[r2SCAN meta-GGA] wurtz-stannite MgCu2SiS4, Ga at the Cu position, 1/8 substitution: calculated maximum gap around the Fermi energy = 1.714 eV, calculated occupied-unoccupied gap = 1.714 eV [experiment: undoped MgCu2SiS4 (Pmn21): optical gap = 3.2 eV (at an unstated temperature, by diffuse reflectance)]